{"compound": "ordered GeS0.5Se0.5", "space_group": "P3m1", "system": "neutral S(Se) defect (site 1 of 3), 48-atom host supercell", "method": "HSE06", "theoretical widest gap near the Fermi level [eV]": 0.374, "theoretical gap between filled and empty levels [eV]": 0.374, "experiment": "undoped GeS0.5Se0.5 (alloy, Pnma): band gap 1.28 eV (optical absorption)"}
{"compound": "CaInF6(001)", "space_group": "Fm-3m", "system": "4.3 Å thick", "method": "r2SCAN+D3(BJ)", "surface energy [J/m²]": 0.37}
{"compound": "TiSb", "space_group": "P2_13", "method": "PBEsol", "density of states within about 0.4 eV of the Fermi level [states/eV per atom]": 0.598}
{"compound": "CdHg2Zn2Se5", "space_group": "F222", "method": "PBEsol+D3(BJ)", "theoretical gap between filled and empty levels [eV]": 0.097}